First-principles data

When YScS3 (C2/m) is calculated with optPBE-vdW, the mean atomic volume is 24.0 Å³ per atom.

We ran HSE06 on cobalt monoboride (CoB) (P-6m2) (remark: without LO-TO splitting) and found that its ω_max(Γ) is 560 1/cm.

We ran mBEEF on AgCuIn2 (Amm2) and found that its mean density of states in a window of roughly ±0.2 eV centred on EF is 0.278 states/eV per atom.

We ran HSE06 on molybdenum monophosphide (MoP) (P-6m2) and found that its calculated band-gap energy is 0.00 eV. Measurements on it find a band gap of 0 eV (a metal, no gap).

When Ca2La4CoNi3 (Cm) is calculated with AM05, the mean atomic volume is 25.4 Å³ per atom.

We ran r2SCAN on AgGeSeF (P4/nmm) and found that its effective mass of electrons is 0.60 m_0.

When SrCd2Sn2 (I4/mmm) is calculated with PBEsol+D3 (remark: doubtful: it includes the strain energy of another functional's geometry), the heat of formation is -0.35 eV/atom.

When TaO2At (Cmcm) is calculated with rVV10, the heat of formation is -2.26 eV/atom.

We ran HSEsol on AlPt (P4/mmm) and found that its mean density of states in a window of roughly ±0.4 eV centred on EF is 0.270 states/eV per atom and its highest Γ-point phonon frequency of the simulation cell is 289.5 1/cm.

We ran PBEsol on TiSnPt2S7Te (Cm) and found that its compression modulus is 49 GPa.

When MoGaSb (I4mm) is calculated with r2SCAN, the mean density of states in a window of roughly ±0.4 eV centred on EF is 0.194 states/eV per atom and the highest Γ-point phonon frequency of the simulation cell is 239.3 1/cm.

We ran PET-OMAD-S (machine-learned potential) on Hf2RuAl3 (R-3m) and found that its GH is 67.84 GPa, its isotropic Young's modulus in the Voigt–Reuss–Hill (VRH) scheme is 174.1 GPa, its second-order elastic constant C11 is 215.8 GPa, its second-order elastic constant C12 is 102.1 GPa, its second-order elastic constant C13 is 83.10 GPa and its second-order elastic constant C33 is 237.9 GPa.

We ran PET-OMAD-S (machine-learned potential) on In7P6Sb (R3m) and found that its mean atomic volume is 26.6 Å³ per atom.

We ran r2SCAN on SnGe3C2 (P3m1) (biaxially strained by +1.6% in the (0001) plane) and found that its (0001) out-of-plane strain is -0.548 %.

When BiSb3O8 (C2) (biaxially strained by +2% in the (001) plane) is calculated with PBEsol, the static k value is 23.8.

When Cu2Ag2SnSb (P4mm) is calculated with PBEsol, the second-order elastic constant C33 is 168.6 GPa, the second-order elastic constant C44 is 28.28 GPa, the Poisson's ratio (Voigt–Reuss–Hill average) is 0.354, the longitudinal wave velocity of the polycrystalline aggregate is 3.954 km s⁻¹, the vt (polycrystal) is 1.880 km s⁻¹ and the elastic Debye temperature θD is 241.5 K.